Simulation summary

compound & space group & system & theory & result & experimental value \\
\hline
ZrPd2Sb & P63/mmc & - & AM05 & formation enthalpy -0.73 eV atom⁻¹ & - \\
Ba3Y4O9 & R3 & -2% biaxial strain in the (10-10) plane & HSE06 & calculated lowest direct bandgap 5.000 eV & unstrained Ba3Y4O9 (R3): band gap 5.59 eV (powder, diffuse reflectance) \\
GaB2Sb3 & No. 44 & - & TASK & calculated energy gap 0.47 eV & - \\
Ni3IrZr2Si4 & No. 115 & -0.5% equibiaxial strain in (001) & LDA & calculated energy gap 0.00 eV & - \\
Ba3SnTe4 & Pmm2 & - & LDA & calculated energy gap 1.14 eV & - \\
IrY6TeSe & No. 190 & - & r²SCAN & volume 26.0 Å3/atom & - \\
U4Te3O4 & No. 139 & uniaxial strain ∥ [001]: +4.5%, transverse dimensions constant & PBEsol & magnetic moment per atom 0.91 μB/atom & - \\
In2BaO4 & No. 11 & - & revTPSS & directionally averaged hole effective mass (harmonic mean) 1.435 m_e & - \\